Computed values

HSE gives hexagonal In3AuAl3Ge2 (P-62m) ((10-10) biaxial strain, ε = -2.4%) a theoretical band gap of 0.00 eV.
vdW-DF-C09 gives r-BN (R3m) (+3% shear strain between [1-100] and [11-20]) a theoretical band gap of 3.91 eV. Measurements on unstrained BN (3-layer polytype, R3m) find an optical gap of 5.95 eV (8 K, micro-photoluminescence).
GGA-PBEsol predicts that cubic Hg7Al (Fm-3m) (fixed Au7Al cell) has a theoretical band gap of 0.00 eV.
evGW0@PBEsol predicts that rhombohedral NaScAg2Cl6 (R3) (pressure: 6 GPa) has a theoretical band gap of 5.86 eV.
LAK predicts that GeBi2Te4 (I-4m2) has a theoretical band gap of 0.00 eV. In experiments on GeBi2Te4 (trigonal, R-3m), the band gap is 0.19 eV.
rMS-RPBEl gives FeI3 (P63/mcm) (on the lattice of RuI3) a theoretical band gap of 0.00 eV.
HSE predicts that trigonal V2TiSi2C5 (P3m1) ((0001) biaxial strain, ε = +1%) has a theoretical band gap of 0.00 eV.
PBEsol+SOC predicts that tetragonal MnCuZn6 (P4/mmm) ((001) biaxial strain, ε = +3%) has a theoretical band gap of 0.00 eV.
N12-SX predicts that a sheet of In2Si2P3Br3 (fixed Al2Si2P3Br3 cell) has a theoretical band gap of 2.21 eV.
revTPSS gives VCu3 (P63/mmc) a theoretical band gap of 0.00 eV.
HISS gives monoclinic C4H10F4GeS2 (P2_1/c) (pressure: 4.5 GPa) a theoretical band gap of 6.60 eV.
HSE gives orthorhombic Ti3Sn (Cmcm) ((001) biaxial strain, ε = -3%) a theoretical band gap of 0.00 eV.
PBEsol0 predicts that LiInGa4Se8 (P-42m) has a theoretical band gap of 2.29 eV.
r²SCAN gives RuPtP (F-43m) (+1% biaxial strain in the (110) plane) a theoretical band gap of 0.00 eV.
r²SCAN gives tetragonal LaMn2In2B (P4/mmm) a theoretical band gap of 0.00 eV.
GGA-PBEsol predicts that hexagonal Cu3Sb (P6_3/mmc) has a theoretical band gap of 0.00 eV.
HSE predicts that rhombohedral Pb2Zn3S4Se (R3m) has a theoretical band gap of 0.59 eV.
LDA predicts that Ga5As2Bi3 (I-4m2) (on the lattice of Ga5As2Sb3) has a theoretical band gap of 0.00 eV.
HSE gives trigonal Hg3Zn3SSe5 (P3m1) ((0001)-plane biaxial strain: +3.6%, cell clamped out of plane) a theoretical band gap of 0.54 eV.
HSE06+D3(BJ) predicts that CHN (I4mm) has a theoretical band gap of 8.24 eV.
GGA-PBEsol predicts that rhombohedral ordered Cd0.2Hg0.4Zn0.4Se (R3m) (25% unlike-species pairs, R3m ordering) has a theoretical band gap of 0.00 eV.
r²SCAN predicts that tetragonal Mn2AlPt (P4/mmm) (remark: not the ground state) has a theoretical band gap of 0.00 eV.
r2SCAN+D3(BJ) predicts that monoclinic Sn6H14O5 (C2) (pressure: 3 GPa) has a theoretical band gap of 1.66 eV.
GGA-PBEsol gives orthorhombic Ir7Pt (Fmm2) (uniaxial strain ε = +3% along [001]) a theoretical band gap of 0.00 eV.
r2SCAN+D3(BJ) predicts that β-GaSe (uniaxial strain ε = +1% along [11-20]) has a theoretical band gap of 1.35 eV. In the lab, unstrained GaSe (P63/mmc) shows a band gap of 2.0 eV.
mBJ predicts that rhombohedral Y6WO12 (R-3) (pressure: 4 GPa) has a theoretical band gap of 3.96 eV.
HSE gives tetragonal Ti2In3 (P4/m) a theoretical band gap of 0.00 eV.
GLLB-SC gives triclinic ordered CuGa2S3I0.5Br0.5 (P1) a theoretical band gap of 2.26 eV.
HSE06+D3(BJ) gives Hf2ZrSeTe5 (P3m1) a theoretical band gap of 0.00 eV.
HSE gives tetragonal In3Sb2As (I4/mmm) (uniaxial strain ε = -0.8% along [110]) a theoretical band gap of 0.00 eV.
MN15 predicts that ScPS4 (P-1) (-1.5% biaxial strain in the (001) plane) has a theoretical band gap of 4.50 eV.
v2-sregTM predicts that orthorhombic ordered Mg0.2Hg0.2Zn0.6S (Imm2) (fixed MgHgZn3Se5 cell) has a theoretical band gap of 1.16 eV.